Calculated properties

* SnIn$_2$CuO$_6$ [P-6m2], -0.5% (0001) biaxial strain: r2SCAN lattice constant a 3.519 Å, lattice constant c 11.65 Å, density 6.751 g/cm³, mean distance to the nearest neighbour 2.014 Å, shortest distance from O to its first shell of neighbours 1.930 Å, longest distance from O to its first shell of neighbours 2.032 Å
* Mo$_2$W$_2$STe$_7$ [Pm], [100] axis strained uniaxially by -1%: rev-vdW-DF2 lattice constant a 5.975 Å, lattice constant b 3.497 Å, lattice constant c 14.04 Å, density 8.409 g/cm³, mean distance to the nearest neighbour 2.647 Å, shortest distance from S to its first shell of neighbours 2.403 Å
* PtZr$_3$S$_8$ [R-3m], -2% (11-20) biaxial strain: PBE lattice constant a 7.320 Å, lattice constant c 16.88 Å, density 4.542 g/cm³, mean distance to the nearest neighbour 2.491 Å, shortest distance from Zr to its first shell of neighbours 2.549 Å, longest distance from Zr to its first shell of neighbours 2.583 Å
* ordered InGa₀.₅Al₀.₅O₃ [R3]: PBE lattice constant a 5.265 Å, lattice constant c 13.80 Å, density 6.353 g/cm³, mean distance to the nearest neighbour 1.976 Å, shortest distance from O to its first shell of neighbours 1.906 Å, longest distance from O to its first shell of neighbours 2.290 Å
* DyNi8As5 [Pmmn]: PBE lattice constant a 3.696 Å, lattice constant b 11.06 Å, lattice constant c 9.692 Å
* Pb$_3$ZrS$_8$, 2D sheet: PBE lattice constant a 3.784 Å, lattice constant b 13.33 Å, mean distance to the nearest neighbour 2.647 Å, height between the outermost atoms 3.138 Å
* NbTa$_3$C$_4$ [P-1], ordering with C2/m symmetry, 42% of pairs unlike: PBE lattice constant a 3.168 Å, lattice constant b 5.486 Å, lattice constant c 5.488 Å, density 12.63 g/cm³, mean distance to the nearest neighbour 2.235 Å
* Hg$_3$Cd$_2$MgSe$_6$ [P3m1], [1-100] axis strained uniaxially by +1%: PBEsol lattice constant a 4.340 Å, lattice constant c 20.97 Å, density 6.482 g/cm³, mean distance to the nearest neighbour 2.629 Å, shortest distance from Se to its first shell of neighbours 2.583 Å, longest distance from Se to its first shell of neighbours 2.668 Å
* SiGe [Imm2], +0.5% biaxial strain in the (010) plane: PBEsol lattice constant a 3.942 Å, lattice constant b 3.915 Å, lattice constant c 27.76 Å, density 3.904 g/cm³, mean distance to the nearest neighbour 2.396 Å, shortest distance from Si to its first shell of neighbours 2.375 Å
* Al$_7$NiPt$_2$Ru$_4$ [P4mm]: r2SCAN lattice constant a 3.020 Å, lattice constant c 20.46 Å, density 9.273 g/cm³, mean distance to the nearest neighbour 2.552 Å, shortest distance from Ru to its first shell of neighbours 2.524 Å, longest distance from Ru to its first shell of neighbours 3.020 Å
* MnP-type NiSi [Pnma]: PBEsol lattice constant a 5.115 Å, lattice constant b 3.354 Å, lattice constant c 5.506 Å, density 6.102 g/cm³, mean distance to the nearest neighbour 2.264 Å; vs observed: a = 5.182, b = 3.334, c = 5.619 Å (powder X-ray diffraction, on the paper's own axes), density = 5.93 g/cm³
* Rb$_2$Mg$_2$SbBi [P4mm], [001] axis strained uniaxially by -1%: PBE lattice constant a 4.974 Å, lattice constant c 8.649 Å, density 4.269 g/cm³, mean distance to the nearest neighbour 3.244 Å, shortest distance from Sb to its first shell of neighbours 2.971 Å, longest distance from Sb to its first shell of neighbours 2.971 Å